Calculated properties

Compound & Symmetry & Case & Method & Remark & Result \\
\hline
Sc3Zr4N8 & No. 12 & - & r²SCANh & - & computed band-gap energy 0.00 eV \\
RbGd2CuTe4 & No. 63 & - & hybrid DFT (HSE06) & - & computed band-gap energy 1.18 eV \\
MgIn2Se4 & R-3m & - & HSE06+D3 & - & magnetic moment per atom 0.00 μB per atom \\
RuIrSb4C6O6F26 & P1 & - & hybrid DFT (HSE06) & - & computed band-gap energy 2.35 eV \\
MnP-type RhAs & - & (101) surface plane & r²SCAN+rVV10 & - & E_surf 1.18 J/m² \\
UHf3N4 & R-3m & - & DFT (r2SCAN) & - & average volume per atom 12.3 Å3/atom \\
NaGaO2 & No. 33 & (010) surface plane, atoms: as cut & r²SCAN+rVV10 & - & ionization potential (semilocal DFT) 6.73 eV; EA (semi-local DFT) 3.21 eV \\
AgZnGaSe3 & No. 122 & - & r²SCAN+rVV10 & - & magnetic moment per atom 0.00 μB per atom \\
Yb3Al5O12 garnet & - & - & hybrid DFT (HSE06) & the magnetic order is undecided & maximum local magnetic moment 0.98 Bohr magnetons; saturation magnetisation μ_0M_s 0.00 T; energy by which FM order is favored over the best competing order 0.0 meV per magnetic atom \\
Nb4W2Mo3 & P-3m1 & - & DFT (r2SCAN) & - & shear modulus 93 GPa; Young's modulus E 246 GPa \\
ScCd3 & No. 194 & - & DFT (r2SCAN) & - & compression modulus 70 GPa \\
Na2CO3 & P63/mmc & - & hybrid DFT (HSE06) & - & computed minimum direct energy gap 5.13 eV \\
Sc3RhO6 & No. 148 & V_Rh & the study of a defect (r²SCAN, against HSE06's band edges, with one trapped carrier's self-interaction removed) & - & formation energy of the defect with the Fermi level at mid-gap, under growth conditions that favour it 1.49 eV; defect formation energy at mid-gap on the lowest-energy site under the most favorable growth conditions 1.49 eV \\
Sb3AsTe6 & No. 11 & - & HSE06+D3 & - & average volume per atom 30.7 Å3/atom \\
BiSe2 & No. 12 & - & QSGW & - & Eg^dir (QSGW) 1.48 eV \\
Mg30CdZnO32 & No. 123 & - & DFT (r2SCAN) & - & magnetic moment per atom 0.00 μB per atom \\
CoAl2O4 & Fd-3m & (110) surface & HSE06, as a correction to r²SCAN+rVV10 & - & ionisation potential at the HSE06 level 6.59 eV; HSE06 electron affinity 1.50 eV \\
CsGdSiS4 & No. 19 & - & PBEsol ΔSCF, scaled to measurement & - & estimated energy of the first Ce³⁺ 4f–5d absorption band 2.99 eV \\
Bi2O2(SO3) & No. 1 & - & G₀W₀@r²SCAN (with r²SCAN's spin-orbit coupling added) & - & computed lowest direct energy gap at the G0W0 level including spin–orbit interaction 3.91 eV; computed direct QP gap minus fundamental QP gap (G_0W_0, SOC included) 0.75 eV \\
Sr2PbO4-type Cd2SnO4 & - & - & DD-r²SCANH with spin-orbit coupling & - & DD-r²SCANH direct–fundamental gap difference Eg,dir − Eg 0.04 eV \\
Sr2MoO4 & No. 64 & - & hybrid DFT (HSE06) & - & K_HSE06 134 GPa; modulus of rigidity from HSE06 55 GPa; modulus of elasticity (HSE06) 146 GPa \\
K2ZnO2 & No. 72 & - & the Bethe-Salpeter equation (on r²SCAN's bands) & - & BSE binding energy of the lowest singlet exciton 0.568 eV; energy separation from S1 to the first bright excitonic state 0.000 meV; energy of the first non-dark singlet exciton relative to the lowest singlet 0.000 meV; total oscillator strength f_tot of the first bright exciton 0.50 per nm³; oscillator strength of the first bright exciton along its strongest polarization direction 1.5 per nm³; exciton singlet–triplet splitting 184.4 meV \\
Hf2ZrO & No. 9 & (001) surface plane & DFT (r2SCAN) & - & E_surf 2.00 J/m² \\
Na6SrBr8 & No. 225 & - & r²SCAN+rVV10 & - & D_calc 3.42 g/cm³; formation energy with respect to competing phases 24 meV atom⁻¹; cohesive energy per atom 3.27 eV atom⁻¹ \\